[PET-MAD-S 1.6 (machine-learned potential)] Mg2HgSeTe2 (I-4m2), +2.4% biaxial strain in the (001) plane: lowest optical phonon at the zone centre (negative if imaginary) = 35.49 cm⁻¹
[PBE+U] NaGd4MnO8 (Cmmm): formation energy = -3.1 eV/atom
[LDA] Sn2GeSi3N8 (Pm) (remark: doubtful: it includes the strain energy of another functional's geometry): formation energy = -0.7 eV/atom
[PBE] beta-BiF3: lattice constant a = 6.549 Å, lattice constant b = 7.106 Å, lattice constant c = 5.100 Å, density = 7.443 g/cm³, mean distance to the nearest neighbour = 2.323 Å, shortest distance from F to its first shell of neighbours = 2.261 Å; vs measured: a = 6.56, b = 7.017, c = 4.845 Å (powder XRD, on the paper's own axes); BiF3 (cubic, Fm-3m): density 8.3 g/cm³ (298 K)
[PBE] In3NPAs (P3m1): volume = 24 Å³/atom
[rSCAN] VGa3 (Pm-3n), 10 GPa (remark: not the ground state): net magnetic moment = 0.7 μB/atom
[PBE] ZnTe (F-43m), +3% uniaxial deformation along [110] (remark: without LO-TO splitting): highest zone-center phonon frequency = 168 cm-1; vs measured: unstrained ZnTe (F-43m): highest zone-centre phonon 176.8 cm⁻¹ (inelastic neutron scattering at room temperature)
[r2SCAN+rVV10] As3N5 (Imm2), -2.4% (100) biaxial strain: volume = 11 Å³/atom
[PBE] MgSnZn2O4 (P-42m) (remark: doubtful): hole mass (harmonic mean over directions) = 1.636 m_e
[LDA] BaSrZr2O6 (Amm2), -1.5% (001) biaxial strain: volume = 14 Å³/atom
[PBE] Nb7Mn6C8 (P6/m): volume = 11 Å³/atom
[MACE-MPA-0 (machine-learned potential)] MnFePtNi (Pmmm): bulk modulus = 183 GPa
[PBEsol] MgI2, 2D slab (remark: without LO-TO splitting): highest zone-center phonon frequency = 291 cm-1
[PBEsol] ordered Ga0.5Al0.5P (Cm): volume = 20 Å³/atom
[revPBE] La2YScO6 (Amm2): mean electron effective mass = 1.04 m_e
[WC] Ni2Ge (P6_3/mmc), -1% (0001) biaxial strain: volume = 11 Å³/atom
[LDA] Li2TaNbO6 (R-3): volume = 10 Å³/atom
[PBEsol] TiCrAlC (P3m1), +3% uniaxial strain along [0001], other dimensions held: density of states within about 0.4 eV of the Fermi level = 0.641 states/eV per atom, energy relative to the unstrained cell = 10.09 meV/atom, uniaxial stress, positive in tension = 8.749 GPa
[r²SCAN] WVS2Se2 (P3m1): density of states within about 0.4 eV of the Fermi level = 0.203 states/eV per atom, spin polarisation near the Fermi level = -31.54 %, largest spin moment on one atom = 0.986 μB
[rVV10+U] ZnTlAlO4 (R3m) (remark: doubtful): hole mass (harmonic mean over directions) = 2.742 m_e
[r²SCAN] Al3P2As (P-3m1): density = 3.601 g/cm³, mean distance to the nearest neighbour = 2.532 Å, lattice constant a = 3.598 Å, lattice constant c = 8.960 Å, mean distance from the Al site to its 6 nearest neighbours = 2.559 Å
[GW (G0W0 from PBE)] NaLi5Bi2 (P3m1), on the lattice of NaLi5Sb2: theoretical band gap = 0.9 eV
[PW91] α-Ge (remark: doubtful: it includes the strain energy of another functional's geometry): energy relative to the lonsdaleite structure = -16.87 meV/atom
[PBEsol] Fe3In2 (R-3m), +1% biaxial strain in the (0001) plane: net magnetic moment = 1.2 μB/atom
[revTPSS] Zn3CoBr8, 2D slab: net magnetic moment = 0.2 μB/atom
[PBEsol] ordered Sn0.5Si0.125Ge0.375 (P3m1), -1.5% (0001) biaxial strain: lattice constant a = 4.231 Å, lattice constant c = 14.16 Å, density = 5.454 g/cm³, mean distance to the nearest neighbour = 2.603 Å, shortest distance from Sn to its first shell of neighbours = 2.588 Å, longest distance from Sn to its first shell of neighbours = 2.652 Å
[r²SCAN] WTeMoO9 (P-3m1), P-3m1 ordered phase, 100% dissimilar pairs: theoretical band gap = 1.7 eV
[PBE] HfMoS4 (P-4m2): theoretical band gap = 0.0 eV
[SevenNet-0 (machine-learned potential)] CrFePd6 (I4mm): shear modulus (Hill average) = 46.16 GPa, Young's modulus (Hill average) = 127.0 GPa, elastic constant C11 = 195.0 GPa, elastic constant C12 = 157.2 GPa, elastic constant C13 = 153.2 GPa, elastic constant C33 = 208.3 GPa
[LDA] WHfSTe3, sheet: density of states within about 0.2 eV of the Fermi level = 0.489 states/eV per atom
[PBE+U] RbKFe2F6 (P4/mmm): formation energy = -2.8 eV/atom
[LDA] ZnO, 2D slab: ionization energy = 4.3 eV